{"compound": "CrPt₁₂", "space_group": "Im3̄, no. 204", "method": "r2SCAN", "remark": "not the ground state; doubtful", "V/N [Å³/atom]": 15.6}
{"compound": "Ag₅Sn₂", "space_group": "P1̄, no. 2", "method": "PBEsol", "V/N [Å³/atom]": 18.7}
{"compound": "C₁₂H₃₂N₂Se₉", "space_group": "C2, no. 5", "method": "r²SCAN+D3(BJ)", "theoretical band gap [eV]": 1.86}
{"compound": "MgAsP", "space_group": "C222, no. 21", "system": "under +2.25% shear between [001] and [010]", "method": "PBEsol", "strong optical absorption onset E_onset at 10 μm⁻¹ [eV]": 1.968, "reflectance at 589 nm [%]": 40.20, "n(589 nm)": 4.371, "extinction coefficient k at 589 nm": 0.623, "n(193 nm)": 1.215, "extinction coefficient k at 193 nm": 2.436}
{"compound": "ZrTiO4", "space_group": "P21", "system": "+2.25% shear strain between [010] and [001]", "method": "PBEsol", "strain energy [meV atom⁻¹]": 1.386, "shear stress [GPa]": 1.933}
{"compound": "C₁₄H₄I₆N₄", "space_group": "P1̄, no. 2", "method": "rVV10", "V/N [Å³/atom]": 18.5}
{"compound": "2H-silver aluminium oxide", "system": "under +3.6% shear between [112̄0] and [11̄00]", "lab value": "unstrained AgAlO2 (Pna21): band gap 2.83 eV", "method": "LDA", "theoretical band gap [eV]": 1.50}
{"compound": "1T-hafnium(IV) sulfide", "system": "uniaxially strained by +2% along [0001]", "lab value": "unstrained HfS2 (P-3m1): density 6.03 g/cm³; unstrained HfS2 (octahedral coordination, P-3m1): a = 3.635, c = 5.837 Å", "method": "HSE06+D3", "unit-cell edge length a [Å]": 3.615, "c-axis lattice parameter [Å]": 6.143, "density [g/cm^3]": 5.796, "⟨d_NN⟩ [Å]": 2.533, "min. S–1NN distance [Å]": 2.533, "longest center-to-vertex distance in the S coordination polyhedron [Å]": 2.533}